Calculated properties

Cs2 O6 S2 (space group #186) was studied in HSE06, where its calculated band gap equals 7.05 eV. Mg4 Na1 Sb3 (space group #166) (no spin) was studied in r2SCAN+rVV10, where its bulk modulus equals 34 GPa. Within r²SCAN, B1 K1 O4 Si1 (space group #8) is found to have a volume of 11.8 Å³/atom. Within r2SCAN+U, Cr1 Mn3 O8 (space group #12) is found to have a largest atomic moment of 2.59 μB, a magnetisation of 0.52 T and a lead of parallel spins over the best other order of -22 meV per magnetic atom. Cu4 F1 O4 (space group #15) was studied in r²SCAN, where its formation energy equals -0.84 eV/atom. H3 Ni1 Sr1 (space group #221) was studied in r²SCAN, where its calculated band gap equals 0.00 eV. Within r2SCAN+rVV10, Cs2 I6 Sn1 (space group #225) is found to have a volume of 43.8 Å³/atom. In experiments on it, the volume is 43.67 Å³/atom (293 K, diffraction). Within r²SCAN, Al1 N2 V1 (space group #194) is found to have a shear modulus of 266 GPa and a Young's modulus of 621 GPa. Within r²SCAN, PdGeF8 (space group C2) (gap: HSE06, wavelength: 589, thickness: 500) is found to have a calculated Kane energy of the transition across the least direct gap of 0.01 eV. Be1 Sb2 (space group #141) was studied in r²SCAN, where its volume equals 26.1 Å³/atom. Within r²SCAN, Al2 Mn1 O4 (space group #82) is found to have a largest atomic moment of 4.07 μB, a magnetisation of 0.00 T and a lead of parallel spins over the best other order of -7 meV per magnetic atom. Experimentally, Al2 Mn1 O4 (cubic, Fd-3m) has an ordered moment of 3.91 μB (for Mn, 4.2 K). Within r²SCAN, AuSnF6 (space group P-1) is found to have a volume of 14.9 Å³/atom. Pt7 Sb1 (space group #225) was studied in r²SCAN, where its bulk modulus equals 239 GPa. Ba1 Hg3 Se4 (space group #23) was studied in r2SCAN+rVV10, where its formation energy equals -0.80 eV/atom. Cd1 Cl6 Mn2 (space group #58) was studied in r2SCAN+U, where its formation energy equals -1.53 eV/atom. Br1 Lu1 O1 (space group #129) was studied in an optimally tuned hybrid (PBE-based), where its tuned share of exact exchange at short range equals 43.0 % and its spread of the Wannier function that it's tuned on equals 1.77 Å².